* lutetium nickel silicide (LuNi₂Si₂) (#139): r2SCAN net magnetic moment 0.00 μB per atom
* Sb₂Se₂S (#166): HSE06+D3 density 5.87 g/cm³, energy above competing phases 29 meV/atom
* magnesium hafnium nitride (MgHf₃N₄) (#221), (100) surface plane: r2SCAN adsorption energy of whole H2 in r2SCAN -0.13 eV
* chalcopyrite AgAlSe₂: HSE06 calculated least direct gap 2.34 eV [experiment: band gap 2.55 eV (chalcopyrite)]
* intermetallic Hf₅Sn₂(31-1) slab (#12): the study of adsorption in HSE06 (starting from r²SCAN's structures) adsorption energy of H by HSE06 -1.363 eV
* Mg₂B₂O₅ (#2): r2SCAN shear modulus 66 GPa, Young's modulus 170 GPa [experiment: Mg2B2O5 (phase not stated): Young's modulus 264.6 GPa (single crystal, whisker, along whisker axis)]
* intermetallic Fe₄₈ZnSn₁₅ (#42): r2SCAN formation energy 0.06 eV per atom
* NiPtSi2 (P21/m): r2SCAN shear modulus 86 GPa, Young's modulus 225 GPa
* yttrium magnesium telluride (Y₂MgTe₄) (#166): HSE06 calculated band gap 1.80 eV
* alpha-Li₂Te₂O₅: r²SCAN+D4 volume 13.7 Å³ per atom [experiment: volume 13.79 Å³/atom (diffraction)]
* Nb14S5 (Pnma): r2SCAN volume 16.4 Å³ per atom [experiment: volume 16.24 Å³/atom (diffraction)]
* yttrium scandium oxide (YSc₃O₆) (#206), carriers: electrons: HSE06 with spin-orbit coupling where it matters, over all directions mean electron effective mass 1.06 electron masses
* zinc nickel sulfide (ZnNi₂S₄) (#227): r2SCAN largest atomic moment 0.88 μB, magnetisation 0.20 T, size of the spin polarisation at Fermi level 100 %, lead of parallel spins over the best other order 37 meV per magnetic atom
* intermetallic Ho₂Pd₂In(201) slab (#127): r2SCAN work function 3.62 eV
* zirconium iron phosphide (ZrFeP) (#62), ISPIN = 1: r2SCAN density 7.14 g/cm³, cohesive energy 5.54 eV/atom, states at Fermi level 0.736 per eV per atom
* cobalt iron oxide (Co₂FeO₄) (#74): HSE06 largest atomic moment 4.02 μB, magnetisation 0.33 T, lead of parallel spins over the best other order -76 meV per magnetic atom [experiment: Co2FeO4 (spinel, Fd-3m): saturation moment per atom 0.14 μB (0 K)]
* CuGa2AsTe2 (I-4m2): HSE06+D3 calculated least direct gap 1.11 eV, calculated band gap with spin-orbit coupling 0.91 eV, density 5.95 g/cm³, energy above competing phases 17 meV/atom
* strontium gallium oxide (Sr₃Ga₂O₆) (#14): r2SCAN shear modulus 32 GPa, Young's modulus 83 GPa
* SrLa₄Si₃O₁₃ (#173): r2SCAN bulk modulus 123 GPa
* cobalt iridium telluride (CoIr₂Te₆) (#12): r2SCAN bulk modulus 48 GPa
* Y3Fe2Ru4 (P-1), (101) surface: r²SCAN+rVV10 surface energy 2.15 J/m²
* SiSe (#36): HSE06 calculated least direct gap 0.98 eV
* intermetallic SrCaSn(001) slab (#62): r²SCAN+rVV10 surface energy 0.77 J/m²
* intermetallic YCu₂Ga₃(10-10) slab (#191): r²SCAN+rVV10 surface energy 1.25 J/m²